First-principles data

With PET-OMat-S (machine-learned potential), we obtain for Li2CaY3S6 (C2/m) a compression modulus of 57 GPa.
With PET-MAD-S 1.6 (machine-learned potential), we obtain for Ba2MgAsSb (Cmc2_1) a compression modulus of 33 GPa.
With PET-OMat-S (machine-learned potential), we obtain for Sc2Ag2HfZrS8 (C2/m) a compression modulus of 69 GPa.
Calculations on Mn2FeCo (I-4m2) with DFT (PBEsol) (remark: doubtful) yield a compression modulus of 219 GPa.
Calculations on zincblende scandium(III) nitride (F-43m) with DFT-LDA yield a compression modulus of 159 GPa. In experiments on ScN (Fm-3m), the bulk modulus is 221 GPa (powder, synchrotron XRD in a diamond anvil cell to 53.9 GPa).
With DFT (PBEsol), we obtain for Y2InP (R-3m) a compression modulus of 64 GPa.
Calculations on RbK2V3Cl18 (Imm2) with SevenNet-0 (machine-learned potential) yield a compression modulus of 9 GPa.
With PET-OMat-S (machine-learned potential), we obtain for La3Pt3Ni (Imm2) a compression modulus of 84 GPa.
Calculations on SrNi2Si2 (I4/mmm) with MACE-MPA-0 (machine-learned potential) yield a compression modulus of 65 GPa.
Calculations on RaPo (Fm-3m) with PET-MAD-S 1.6 (machine-learned potential) yield a compression modulus of 26 GPa.
With MACE-MPA-0 (machine-learned potential), we obtain for Ca2AgCu3P4 (P-4m2) a compression modulus of 81 GPa.
Calculations on SnSiO4 (P6_3mc) with rigid-ion Morse (force field) yield a compression modulus of 98 GPa.
Calculations on V2MoPd (P4/mmm) with PET-OMAD-S (machine-learned potential) yield a compression modulus of 205 GPa.
Calculations on Pt5Ni3 (P4/mmm) with PET-OMat-S (machine-learned potential) yield a compression modulus of 220 GPa.
Calculations on TiNiAg (I4mm) with DFT (PBEsol) yield a compression modulus of 157 GPa.
With SG4, we obtain for Ba2PtPd (P2_1/m) a compression modulus of 39 GPa.